Computed values

crystal	space group	system	measured	functional	remark	result
Hf4P2Se3SCl2	-	sheet	-	LDA (VWN)	-	computed smallest direct gap 0.210 eV
ruthenium chromium nitride RuCrN2	P3m1	-	-	PET-OMat-S (machine-learned potential)	-	volume 11.0 Å³ per atom
Pb6S5Se	P-3m1	+2.4% biaxial strain in the (0001) plane, other dimensions held	-	PET-OMat-S (machine-learned potential)	-	energy relative to the unstrained cell 10.26 meV/atom; mean in-plane stress, positive in tension 2.430 GPa
Co2VP2O9	I4cm	-	-	PBE+U	-	volume 13.4 Å³ per atom
NbZr2TiO8	P-4m2	-	-	GGA-PBE	-	volume 11.0 Å³ per atom
Ti2Pt2GeSi	R3m	(11-20) in-plane biaxial strain of +2%, no out-of-plane cell relaxation	-	GGA-PBEsol	-	mean distance to the nearest neighbour 2.559 Å; shortest distance from Pt to its first shell of neighbours 2.543 Å; longest distance from Pt to its first shell of neighbours 2.644 Å
Y2InN3	I4/mmm	-	-	PET-OMat-S (machine-learned potential)	without LO-TO splitting	highest zone-center phonon frequency 536 cm⁻¹
Mo-Ni compound Mo5Ni	P-6m2	-	-	PET-OMat-S (machine-learned potential)	without LO-TO splitting	highest zone-center phonon frequency 242 cm⁻¹
CaF2-type PtGa2	-	-	-	optB86b-vdW	-	bulk modulus 118 GPa
W2SeTe3	P3m1	+2.4% uniaxial strain along [11-20]	-	rev-vdW-DF2	-	volume 24.7 Å³ per atom
Ag11CuSn4	Pmm2	+1.2% biaxial strain in the (001) plane	-	GGA-PBE	-	longest distance from Sn to its first shell of neighbours 3.094 Å; strain normal to the (001) plane -1.394 %
hafnium tungsten oxide HfWO5	I4mm	-	-	r²SCAN	-	formation energy -2.79 eV per atom
Mg2GeSiO6	R3	-	-	SevenNet-0 (machine-learned potential)	-	bulk modulus 176 GPa
NiPSe3	R3	(0001) in-plane biaxial strain of +1.5%, no out-of-plane cell relaxation	-	r2SCAN+rVV10	-	hole mass (harmonic mean over directions) 1.238 m_e; largest spin moment on one atom 1.307 μB; energy relative to the unstrained cell 4.636 meV/atom; mean in-plane stress, positive in tension 2.352 GPa
Al2AsP	P3m1	-1.5% biaxial strain in the (10-10) plane	-	SevenNet-0 (machine-learned potential)	without LO-TO splitting	highest zone-center phonon frequency 395 cm⁻¹
W	Fm-3m	-	W (Im-3m): band gap = 0 eV (a metal, no gap)	rev-vdW-DF2	-	computed band gap 0.00 eV
rock-salt TiC	Fm-3m	-	-	vdW-DF-cx	-	density of states within about 0.2 eV of the Fermi level 0.149 states/eV per atom
Ir-Rh-Pt compound IrRhPt6	P-6m2	(0001) in-plane biaxial strain of -3.6%, no out-of-plane cell relaxation	-	GGA-PBEsol	-	density of states within about 0.2 eV of the Fermi level 1.517 states/eV per atom; energy relative to the unstrained cell 95.79 meV/atom; mean in-plane stress, positive in tension -32.58 GPa
niobium vanadium oxide NbVO5	Cm	-	-	GGA-PBEsol	-	computed band gap 1.60 eV
W-Zr compound W9Zr	P-6m2	-	-	AM05	-	volume 16.5 Å³ per atom
Fe-Co-Pt-Ni compound FeCoPtNi	Pmmm	-1.5% uniaxial strain parallel to [010]	-	GGA-PBEsol	-	lattice constant a 3.608 Å; lattice constant b 3.554 Å; lattice constant c 3.703 Å; density 12.89 g/cm³; mean distance to the nearest neighbour 2.532 Å; shortest distance from Pt to its first shell of neighbours 2.532 Å
Ge2BiSb3Te8	Pm	-2% biaxial strain in the (001) plane	-	PBE0@PBE	doubtful: the step to a band edge, which was taken from another method's bands, may not hold here	computed band gap 0.92 eV
MgSiAs2	P3m1	-	-	PBEsol+D3	-	formation energy -0.12 eV per atom
cerium hafnium oxide Ce3HfO8	P4/mmm	-	-	r²SCAN	-	formation energy -3.75 eV per atom